Formula	Space group	System	Method	Remark	Result	lab value
tetragonal TiNbN<sub>2</sub>	P4/mmm	-	GGA-PBEsol	-	density 7.053 g/cm3; average distance from each atom to its closest neighbor 2.148 Å; unit-cell parameter a 3.041 Å; unit-cell parameter c 4.296 Å; Ti-site bond length averaged over the 6 nearest neighbours 2.150 Å	-
NiAs-type scandium monotelluride	-	-	GGA-PBEsol	-	density of states N(E) averaged over approximately E<sub>F</sub> ± 0.2 eV 0.770 states/eV per atom; average v<sub>F</sub> 3.226 10⁵ m/s; isotropically averaged Drude plasma energy 3.198 eV; in-plane Drude plasma frequency 2.886 eV; Drude ħω_p (c-axis component) 3.745 eV; orientationally averaged ρλ figure of merit 17.70 10⁻¹⁶ Ω m²	-
hcp scandium	-	-	r²SCAN	-	density of states N(E) averaged over approximately E<sub>F</sub> ± 0.2 eV 1.931 states/eV per atom; average v<sub>F</sub> 2.363 10⁵ m/s	-
TaNbO5	I4mm	-	DFT-LDA	-	mean atomic volume 18.5 A^3/atom	-
CaIrO3	Cmcm	+0.5% biaxial strain in the (001) plane	PET-OMat-S (machine-learned potential)	-	strain energy per atom 0.640 meV/atom; average in-plane normal stress (+ tensile, − compressive) 1.721 GPa	-
Ag5NiSn2	Pm	+1% biaxial strain in the (100) plane	GGA-PBE	-	mean atomic volume 18.8 A^3/atom	-
Rb2PbO3	Cmc21	-3% biaxial strain in the (001) plane	PET-MAD-S 1.6 (machine-learned potential)	-	mean atomic volume 19.6 A^3/atom	unstrained Rb2PbO3 (Cmc21): volume = 20.34 Å³/atom (diffraction)
tetragonal LaCuOSe (lanthanum copper oxyselenide)	P4/nmm	-	GGA-PBE	-	mean atomic volume 18.3 A^3/atom	volume = 18.19 Å³/atom (diffraction)
monoclinic SeS<sub>2</sub> (selenium disulfide)	C2	+1% biaxial strain in the (010) plane	PBE+D3(BJ)	-	theoretical minimum vertical band gap 1.419 eV	-
tetragonal Y<sub>2</sub>Sc<sub>2</sub>InN<sub>5</sub>	I4mm	+1% biaxial strain in the (001) plane	GGA-PBEsol	-	unit-cell parameter a 3.343 Å; unit-cell parameter c 23.22 Å; density 5.793 g/cm3; average distance from each atom to its closest neighbor 2.264 Å; minimum distance from N to its nearest neighbors 2.207 Å; maximum distance from N to its first-shell neighbors 2.497 Å	-
orthorhombic Na<sub>3</sub>SbAs<sub>2</sub>Cl<sub>2</sub>	Fmm2	at 3 GPa	GGA-PBEsol	-	unit-cell parameter a 8.992 Å; b lattice parameter 11.53 Å; unit-cell parameter c 6.645 Å; density 3.968 g/cm3; average distance from each atom to its closest neighbor 2.747 Å	-
cubic MgTe (magnesium telluride)	Fm-3m	started as rocksalt	PBE+D3(BJ)	-	G<sub>H</sub> 35.98 GPa; aggregate Young's modulus Y (VRH) 86.34 GPa; single-crystal elastic constant C11 105.2 GPa; single-crystal elastic constant C12 19.35 GPa; single-crystal elastic constant C44 31.98 GPa	-
B6P	R-3m	-	GGA-PBE	without LO-TO splitting	highest-frequency Γ mode without LO–TO splitting 1042 cm^-1	-
orthorhombic ordered Hf<sub>0.5</sub>Zr<sub>0.5</sub>O<sub>2</sub>	Cmmm	+1% uniaxial strain along [100]	GGA-PBEsol	-	wavenumber of the lowest-lying optical phonon at the Brillouin zone centre (negative if imaginary) 109.9 cm^-1; ε<sub>∞</sub> (isotropic average) 4.927; n<sub>∞</sub> (orientational average) 2.220	-
tetragonal Pd<sub>2</sub>Co<sub>3</sub>	I4/mmm	-	GGA-PBE	-	mean atomic volume 12.8 A^3/atom	-
monoclinic TaNb<sub>5</sub>N<sub>6</sub>	C2/m	-	DFT-LDA	-	density 9.644 g/cm3; average distance from each atom to its closest neighbor 2.201 Å; unit-cell parameter a 15.01 Å; b lattice parameter 2.890 Å; unit-cell parameter c 5.790 Å; interaxial angle β in the conventional cell 90.00 °	-
trigonal ordered Ga<sub>0.25</sub>Al<sub>0.75</sub>N	P3m1	-	GW (G0W0@PBEsol)	-	theoretical minimum vertical band gap 4.644 eV	Ga0.25Al0.75N (alloy, wurtzite, P63mc): band gap = 5.25 eV (film, 300 K, deep-UV photoluminescence)
BaSrTi2O6	P4/mmm	-	GGA-PBEsol	doubtful	wavenumber of the lowest-lying optical phonon at the Brillouin zone centre (negative if imaginary) -125.1 cm^-1	-
rhombohedral VTiCN	R3m	+2.4% uniaxial strain along [0001]	r²SCAN	-	average transverse strain -0.480 %	-
tetragonal HfSiO<sub>4</sub> (hafnium orthosilicate)	I-4m2	-	DFT-LDA	-	E<sub>f</sub> -3.37 eV atom⁻¹	HfSiO4 (I41/amd): formation enthalpy = -2050 kJ/mol, or -3.542 eV/atom (powder, 298 K, drop solution calorimetry)
trigonal ordered HgS<sub>0.5</sub>Se<sub>0.5</sub>	P3m1	-	GGA-PBEsol	-	unit-cell parameter a 4.252 Å; unit-cell parameter c 6.963 Å; density 7.803 g/cm3; average distance from each atom to its closest neighbor 2.579 Å; minimum distance from Se to its nearest neighbors 2.638 Å; maximum distance from Se to its first-shell neighbors 2.670 Å	-
rhombohedral SrCu<sub>4</sub>As<sub>2</sub>	R-3m	-2% biaxial strain in the (0001) plane	GGA-PBEsol	-	mean atomic volume 16.1 A^3/atom	unstrained SrCu4As2 (R-3m): volume = 17.08 Å³/atom (diffraction)
tetragonal MnCoNi<sub>6</sub>	P4/mmm	+1.6% biaxial strain in the (001) plane	MEAM (force field)	-	strain energy per atom 3.811 meV/atom; average in-plane normal stress (+ tensile, − compressive) 3.359 GPa	-
orthorhombic Mg<sub>2</sub>Cd<sub>3</sub>Hg<sub>3</sub>S<sub>8</sub>	P222	-	HSE06@PBE	-	theoretical band gap 1.86 eV	-
WPtP2F2	P3m1	at 1.5 GPa	TPSS	doubtful	density of states N(E) averaged over approximately E<sub>F</sub> ± 0.2 eV 0.321 states/eV per atom	-
tetragonal SrPbHf<sub>2</sub>O<sub>6</sub>	I-42m	-	WC	doubtful	electron effective mass 0.44 m_0	-
hexagonal In<sub>2</sub>GaAlO<sub>6</sub>	P-6m2	-	GGA-PBEsol	-	elastic Debye temperature θ<sub>D</sub> 533.3 K	-
tetragonal CrReS<sub>6</sub>	P4/m	at 20 GPa	GGA-PBE	-	density of states N(E) averaged over approximately E<sub>F</sub> ± 0.2 eV 0.390 states/eV per atom	-
tetragonal Ba<sub>2</sub>TiSnO<sub>6</sub>	P4/mmm	-0.75% biaxial strain in the (001) plane	PET-OMat-S (machine-learned potential)	-	strain energy per atom 1.431 meV/atom; average in-plane normal stress (+ tensile, − compressive) -2.234 GPa	-
trigonal CdZnSSe	P3m1	-	PBEsol+D3	-	electron effective mass 0.10 m_0	-
rhombohedral In<sub>5</sub>AlN<sub>6</sub>	R3	-	GFN1-xTB (tight binding)	-	mean atomic volume 16.5 A^3/atom	-
trigonal Pt<sub>2</sub>NiCuAl<sub>12</sub>	P3m1	at 20 GPa	GGA-PBEsol	-	theoretical band gap 0.00 eV	-